{"formula": "PdPtGe", "sg": "P6₃mc", "case": "-1.2% biaxial strain in the (0001) plane", "xc": "DFT-PBEsol", "average DOS within approximately ±0.2 eV of the Fermi level [states/eV per atom]": 0.326, "energy relative to the unstrained structure [meV/atom]": 2.999, "mean in-plane stress σ_∥ (positive = tensile) [GPa]": -2.572}
{"formula": "Ca2GeO4", "sg": "I4/mmm", "case": "at 16 GPa", "xc": "DFT-PBEsol", "volume per atom [Å^3/atom]": 10.7, "experiment": "Ca2GeO4 (Pnma) at ambient pressure: volume = 14.46 Å³/atom (295 K, diffraction)"}
{"formula": "Nb₂CoIrNi₈", "sg": "P4̄m2", "xc": "SevenNet-l3i5 (machine-learned potential)", "volume per atom [Å^3/atom]": 12.2}
{"formula": "Mg₃Cd₃S₄Se₂", "sg": "P3m1", "case": "+3% biaxial strain in the (0001) plane, other dimensions held", "xc": "GLLB-SC", "electron band mass [m₀]": 0.22}
{"formula": "Ti₃MoCo₂Cu₂", "sg": "P4mm", "xc": "DFT (LDA)", "remark": "doubtful: it includes the strain energy of another functional's geometry", "E_form [eV per atom]": -0.15}
{"formula": "Mg₂PtAl", "sg": "P6₃/mmc", "xc": "DFT-HSE06", "theoretical E_g [eV]": 0.00}
{"formula": "Pb₂AlTaO₆", "sg": "P4/mmm", "case": "on the lattice of Pb2FeTaO6", "xc": "evGW@r2SCAN", "theoretical minimum vertical band gap [eV]": 3.489, "optical transition energy (median) [eV]": 7.901}
{"formula": "antiperovskite Sr3SnO", "sg": "Pm-3m", "xc": "optB86b-vdW", "theoretical E_g [eV]": 0.00}